According to PET-OMat-S (machine-learned potential), tetragonal Mn2FeCSi (space group P4/mmm, no. 123) has a Voigt–Reuss–Hill shear modulus of 87.76 GPa, an E_VRH of 232.3 GPa, a C11 of 431.9 GPa, a C12 of 127.5 GPa, a C13 of 108.0 GPa and a C33 of 423.7 GPa.
According to rev-vdW-DF2, MoWTe4 (space group P-6m2) has a formation enthalpy of -0.15 eV atom⁻¹.
According to PBE+rVV10L, tetragonal BaCaZr2O6 (barium calcium zirconium oxide) (space group P4/mmm, no. 123) has a theoretical bandgap energy of 3.20 eV.
According to PBE, tetragonal Mg-Ni compound Mg2Ni (space group I4/mcm, no. 140) (under an applied pressure of 20 GPa) has a density of states within about 0.4 eV of the Fermi energy of 0.362 states/eV per atom and a ΔH relative to P6222 of 6.89 meV per atom.
According to LDA, MgGeV2O8 (space group Amm2) has a cell volume per atom of 10.8 Å³/atom.
At the LDA level, bixbyite In2O3 (space group Ia-3) shows an electron effective mass m* of 0.15 m₀. Measurements on In2O3 (Ia-3) find an electron mass of 0.3 m_e (cubic).
At the BLYP level, orthorhombic MgZn3O4 (magnesium zinc oxide) (space group Pmm2, no. 25) ((001) plane strained biaxially by -3%) (remark: without LO-TO splitting) shows a maximum zone-center phonon frequency (no LO-TO splitting) of 543 cm-1.
According to LDA, trigonal Si4C3Ge (space group P3m1, no. 156) has a density of states within about 0.2 eV of the Fermi energy of 0.230 states/eV per atom.
At the PBEsol level, Al2PAs (space group P3m1) (+1.5% biaxial strain in the (0001) plane) shows a strain energy of 5.002 meV per atom and a mean in-plane stress (negative in compression) of 2.466 GPa.
According to PBE, B2 AlFe has a density of states within about 0.2 eV of the Fermi energy of 1.100 states/eV per atom, an average Fermi velocity of 3.066 10⁵ m/s, a near-EF spin polarization of -78.01 % and a largest atomic spin magnetic moment of 0.817 Bohr magnetons. When it is measured, the ordered moment is 0 μB (for Fe).
At the LDA level, orthorhombic Pd2GeSi (space group Pmn21, no. 31) ((001) plane strained biaxially by -0.75%) shows a density of states within about 0.2 eV of the Fermi energy of 0.240 states/eV per atom, a strain energy of 1.208 meV per atom and a mean in-plane stress (negative in compression) of -1.671 GPa.
At the PBE level, cubic Ta-Mn-Ni-Al compound TaMnNiAl (space group F-43m, no. 216) (constrained to the TaMnIrAl lattice) shows a density of states within about 0.2 eV of the Fermi energy of 0.797 states/eV per atom, an average Fermi velocity of 2.825 10⁵ m/s and a largest atomic spin magnetic moment of 0.001 Bohr magnetons.
At the PBE level, monoclinic NaAgGa2S4 (sodium silver gallium sulfide) (space group C2/m, no. 12) (under an applied pressure of 1 GPa) shows a theoretical direct band gap of 1.183 eV.
According to PET-OMat-S (machine-learned potential), LaCu2In (space group Fm-3m) (-1.5% uniaxial strain along [111]) has a cell volume per atom of 20.2 Å³/atom. Experimentally, unstrained LaCu2In (Fm-3m) has a volume of 20.04 Å³/atom (diffraction).
At the PBEsol+SOC level, GaNbC2 (space group P63mc) shows a theoretical direct band gap of 0.523 eV.
According to PBEsol, delafossite CuScO2 (space group R-3m, no. 166) has a static k value of 13.5.